DFT results

AlCaF$_6$ in #225, +0.75% uniaxial deformation along [111] | PET-MAD-S 1.6 (machine-learned potential) | lowest zone-centre optic mode frequency (negative when imaginary) -44.72 1/cm
CsMg$_4$P$_3$ in #123 | TASK (remark: doubtful) | m$_e$* 0.38 m0
AsRh$_2$SiSr in #107 | SG4 | density of states within about 0.2 eV of the Fermi energy 0.532 states/eV per atom
BaIn$_3$Zn in #107 | HSE06 | density of states within about 0.2 eV of the Fermi energy 0.288 states/eV per atom
ordered Ga$_{0.5}$Al$_{0.5}$P$_{0.75}$Sb$_{0.25}$ in #5, at a pressure of 3 GPa | LDA | calculated smallest valence-to-conduction band gap at the same k-point 0.989 eV
wurtzite BeSe in P63mc, +1.5% shear strain between [1-100] and [11-20] | r2SCAN | mean nearest-neighbour distance 2.230 Å | smallest first-neighbour distance of beryllium 2.230 Å | first-shell Be bond distance (max.) 2.246 Å
AsMg$_2$PSr in #8 | PBEsol | volume 23.6 Å³/atom
ordered Cd$_{0.5}$Zn$_{0.5}$Sn$_{0.5}$Ge$_{0.5}$O$_2$ in #6 | PBEsol | volume 14.1 Å³/atom
CdClO$_2$Sb in #11 | r2SCAN+D4 | m$_e$* 0.72 m0
LiPZn in #186 | PBEsol | volume 14.7 Å³/atom; vs experimental value: LiPZn (F-43m): volume 16.08 Å³/atom (diffraction)
AuInPt$_2$ in #123 | r2SCAN+SOC | density of states within about 0.2 eV of the Fermi energy 0.197 states/eV per atom
CoFe$_4$Ga in #123 | PBEsol+DMFT | maximum dynamically screened moment of a d shell in the paramagnetic state 2.336 μ_B | max. d-shell μ$_{inst}$ 2.640 μ_B
ordered K$_3$AuI$_{0.5}$Br$_{1.5}$ in #5 | r2SCAN+D4 (remark: doubtful: it includes the strain energy of another functional's geometry) | formation energy per atom -1.42 eV/atom
ordered ScTiSi$_{0.75}$Ge$_{0.25}$ in #107 | r2SCAN | density of states within about 0.4 eV of the Fermi energy 0.799 states/eV per atom | highest zone-center phonon frequency of the computed cell 335.5 1/cm | formation energy referenced to the P4/nmm phases of ScTiSi and ScTiGe -0.125 meV atom⁻¹
ordered ZnGe$_{0.5}$Si$_{0.5}$N$_2$ in #121, -2% uniaxial deformation along [001] | HSE06 | calculated smallest valence-to-conduction band gap at the same k-point 3.323 eV
D022 Al$_3$Ta | r2SCAN | volume 15.6 Å³/atom; vs experimental value: volume 15.75 Å³/atom (293 K, diffraction)
Pd$_2$TaW in #99 | HSE06 | volume 15.8 Å³/atom
ScAl2N3 in P-6m2, +0.75% uniaxial strain along [1-100] | HSE06 | cell parameter a 3.485 Å | c 12.68 Å | ρ$_{calc}$ 3.530 g/cc | mean nearest-neighbour distance 1.990 Å | smallest first-neighbour distance of aluminum 1.963 Å | first-shell Al bond distance (max.) 2.181 Å
BaGe$_2$PdSi in #107 | PBEsol (remark: without LO-TO splitting) | top zone-centre optical mode 283 1/cm
YbPdLi4 in F-43m | PBEsol | polycrystalline longitudinal elastic wave velocity v$_l$ 2.814 km s⁻¹ | isotropic aggregate V$_S$ 1.042 km s⁻¹ | elastic-constant Debye temperature T$_D$ 136.0 K
CsBaF3 in R3c | r2SCAN | lowest zone-centre optic mode frequency (negative when imaginary) 49.06 1/cm
La$_3$S$_4$Sc in #65, lattice parameters set to La$_3$YS$_4$ values | r2SCAN | electron-phonon coupling strength λ 0.667 | electron mean free path at 300 K 3.679 nm
AgBr$_4$InRb$_2$ in #10 | r2SCAN | mean clamped-ion dielectric constant 3.446 | polarization-averaged long-wavelength refractive index 1.857
As$_2$S$_2$Se in #166 | TASK | directionally averaged hole effective mass (harmonic mean) 0.561 m0
AlCu$_4$W in #65 | MS-PBEl | volume 12.7 Å³/atom
NiCN2 in P-6m2 | LDA+U | highest spin magnetic moment among all atomic sites 1.552 μ_B
NbO$_8$VY$_2$ in #82 | HSE06 | calculated E$_{gap}$ 4.61 eV
scheelite-type MoO$_4$Sr, +1.5% isotropic strain within the (001) plane | PBEsol | calculated smallest valence-to-conduction band gap at the same k-point 3.707 eV
C$_5$CrSi$_3$Ti in #156, +1% isotropic strain within the (0001) plane | PBEsol | volume 11.1 Å³/atom
InTiZr$_2$ in #123 | PBEsol | basal-plane resistivity scaling figure of merit (ρ$_{0λ}$) 10.59 10⁻¹⁶ Ω m² | bulk resistivity × MFP, c direction 16.03 10⁻¹⁶ Ω m²
ordered Cd$_{0.2}$Zn$_{0.8}$S$_{0.8}$Te$_{0.2}$ in #160 | Stillinger-Weber (force field) | lowest zone-centre optic mode frequency (negative when imaginary) 45.06 1/cm
AgAu$_2$CaZn$_2$ in #164, -2% isotropic strain within the (0001) plane | PBEsol | lowest zone-centre optic mode frequency (negative when imaginary) 62.90 1/cm